Calculated properties

1. Fe2CoGe (space group P4/mmm), under biaxial strain of +1% in the (100) plane: optB88-vdW total magnetic moment per atom 1.3 μB per atom; vs observed: unstrained Fe2CoGe (F-43m): saturation moment per atom 1.25 μB (polycrystal, 5 K, SQUID magnetometry at 5 T)